We ran r2SCAN+rVV10 on Mn₂SnSeS₃ in Amm2 and found that its electron effective mass m* is 0.43 m_e.
We ran DD-r2SCANH with spin-orbit coupling on PbBeGeO₄ in Cm and found that its DD-r2SCANH minimum direct gap minus fundamental gap is 0.07 eV.
We ran PBE on Na₃VPt₄ in I4̄3m and found that its crystallographic density D_x is 10.64 g cm⁻³, its ΔE vs. competing phases is 390 meV per atom, its cohesive energy per atom is 3.80 eV per atom and its total DOS at the Fermi energy is 0.28 per eV per atom.
We ran PBEsol on Zr₆ReTe₂ in P6̄2m and found that its ω_log is 11.6 meV, its clean-limit London penetration depth is 84 nm, its intrinsic coherence length ξ_0 is 36 nm, its superconducting gap variation over the Fermi surface is 42 % and its λ⟨ω²⟩ is 176 meV².
When ZrTi₃H₄ in Fmmm is calculated with r2SCAN (remark: the magnetic order is undecided), the maximum magnetic moment on an individual atom is 0.13 μB, the μ_0M_s is 0.01 T, the Fermi-level spin polarization magnitude is 4 % and the min(E_non-FM) − E_FM is 0.5 meV per magnetic atom.
We ran r2SCAN+rVV10 on chalcopyrite-type NaPN₂ and found that its E_f is -0.9 eV per atom.
When antifluorite Li₂Te is calculated with HSE06, the calculated smallest direct band-gap energy E_g,dir is 4.04 eV.
When ThCu₂Sb₂ in P3̄m1 is calculated with HSE06 with spin-orbit coupling, the energy gap E_g from HSE06 with spin-orbit interaction is 0.00 eV, the signed inversion gap at the HSE06 level (positive if normal, negative if inverted) is -0.16 eV and the topologically nontrivial band gap calculated with HSE06 is 0.00 eV.
Experimentally, IrO2 (P42/mnm) has a density of 11.7 g/cm³. We ran vdW-DF3-opt2 on rutile IrO₂ and found that its crystallographic density D_x is 11.60 g cm⁻³, its ΔE vs. competing phases is -196 meV per atom and its total DOS at the Fermi energy is 0.48 per eV per atom.
When Mg₂P₂Se₆ in R3̄ is calculated with G0W0@r2SCAN (with r2SCAN's spin-orbit coupling added), the calculated E_g^dir (G0W0+SOC) is 3.60 eV and the smallest vertical gap minus band gap by single-shot GW including spin-orbit effects is 0.00 eV.
When LiBa₂LaPb₂ in P4̄m2 is calculated with r2SCAN, the V/N is 38 Å³/atom.
We ran HSE06 on Rb₂KGe₃Cl₉ in P1̄ and found that its calculated smallest direct band-gap energy E_g,dir is 4.57 eV.
We ran r2SCAN on CaYPS in P4/mmm and found that its calculated smallest direct band-gap energy E_g,dir is 0.21 eV.
We ran r2SCAN+D4 on Li₃Au(OH)₂ in Pmmn and found that its m*_DOS,e is 0.54 m_e, its closest approach in energy of the next band to the lowest conduction band in the vicinity of the CBM is 1.20 eV, its smallest principal value of the conduction-band effective mass tensor is 0.38 m_e, its electron effective mass in the heaviest direction is 0.66 m_e, its CB to CB+1 separation ΔE at the CBM k-point is 1.47 eV and its m*_DOS,h is 7.16 m_e.
When K₂BaPb in Pmmn is calculated with r2SCAN, the E_f is -0.3 eV per atom.
When SnI2 (layered 2H-PbI2 type (1T) monolayer, P-3m1) is measured, the band gap is 2.9 eV (monolayer, film, scanning tunnelling spectroscopy). We ran HSE06 on SnI₂ in C2/m and found that its calculated smallest direct band-gap energy E_g,dir is 2.08 eV.
When Si₂B₃O₄N₃ in Cm is calculated with r2SCAN, the total magnetic moment per atom is 0.0 μB/atom.
We ran HSE06 on LiRaF₃ in P6₃/mmc and found that its calculated smallest direct band-gap energy E_g,dir is 9.28 eV, its crystallographic density D_x is 7.02 g cm⁻³ and its ΔE vs. competing phases is 27 meV per atom.
We ran a learned potential, quasi-harmonic to first order, on a structure that the potential relaxed and DFT didn't on Zr3Ta2Al3B in P63/mcm and found that its direction-averaged linear CTE at 300 K (MLIP) is 6.3 ppm/K, its average linear CTE (300–1000 K, MLIP) is 6.9 ppm/K, its Grüneisen γ (300 K, ML potential) is 1.27, its thermal pressure coefficient at 300 K from a machine-learning potential is 2.69 MPa/K, its lattice thermal expansion coefficient (1/a)(da/dT) at 300 K with an ML potential is 6.2 ppm/K and its α_b (300 K, MLIP) is 6.2 ppm/K.
When Cs₂NaAs₇ in R3m is calculated with r2SCAN+rVV10, the total magnetic moment per atom is 0.0 μB/atom.
We ran r2SCAN+rVV10 on Cs2AgGeBr4Cl2 in P4/mmm and found that its E_f is -1.3 eV per atom.
When rocksalt InTe is calculated with r2SCAN, the plasma energy ħω_p (r2SCAN) is 6.62 eV, the r2SCAN resistivity of a square wire of width 8 nm at 300 K is 35.2 μΩ cm, the Ziman resistivity ρ_e-ph at T = 77 K (r²SCAN) is 5.49 μΩ cm, the r2SCAN relative temperature coefficient of the electron-phonon resistivity, d(ln ρ)/dT, at 300 K is 0.34 % per K, the Drude mean free time of electrons at 300 K from the r2SCAN functional is 4.5 fs and the r2SCAN electrical resistivity anisotropy ratio (max/min) is 1.
We ran r2SCAN+rVV10 on NaAlGe in P4/nmm and found that its spin polarization of the current (negative for minority spin) is 0.0 %, its square root of the Fermi-surface average of v_F² is 3.70 10⁵ m/s, its minimum directional plasma frequency is 0.31 eV, its ρ × λ is 114.2 10⁻¹⁶ Ω m², its resistivity times electron mean free path along the axis where the product is smallest is 79.5 10⁻¹⁶ Ω m² and its resistivity scaling figure of merit ρ_0 × λ (worst axis) is 910.2 10⁻¹⁶ Ω m².
We ran r2SCAN on YPt2Al2 in P4/nmm and found that its V/N is 18 Å³/atom.